Calculated properties

compound; space group; system; method; remark; result; measured
TiHfO4; Cmmm; -; HSE06 hybrid DFT; -; calculated smallest direct gap 3.697 eV; -
Ga5AlP4As2; No. 8; under biaxial strain of -3% in the (100) plane; HSE06@PBE; -; calculated band gap 1.76 eV; -
CdZn2Sb2 (cadmium zinc antimonide); No. 164; -; DFT (PBEsol); -; calculated band gap 0.00 eV; -
rock-salt ScN; No. 225; [110] axis strained uniaxially by +2.4%; DFT (PBEsol); -; volume 11.3 Å³ per atom; unstrained ScN (Fm-3m): volume = 10.94 Å³/atom (diffraction)
ScInAlN3; P3m1; -; DFT-LDA; -; "elastic constant C13 109.8 GPa; elastic constant C33 459.1 GPa; elastic constant C44 119.2 GPa; Poisson's ratio (Hill average) 0.252; longitudinal speed of sound in a polycrystal 8.197 km/s; transverse speed of sound in a polycrystal 4.721 km/s"; -
Cs4SeS4; P-43m; +4.5% biaxial strain in the (111) plane, other dimensions held; HSE06@PBE; -; calculated smallest direct gap 1.992 eV; -
HgV2P4O14; No. 2; under biaxial strain of -1% in the (010) plane; AM05; doubtful; volume 11.9 Å³ per atom; unstrained HgV2P4O14 (P-1): volume = 12.29 Å³/atom (diffraction)
D022 TiAl3; I4/mmm; -2.4% uniaxial strain along [110], other dimensions held; DFT (PBE); -; "density of states within about 0.2 eV of the Fermi level 0.419 states/eV per atom; mean Fermi velocity 4.755 10⁵ m/s; energy relative to the unstrained cell 8.377 meV/atom; uniaxial stress, positive in tension -7.103 GPa"; -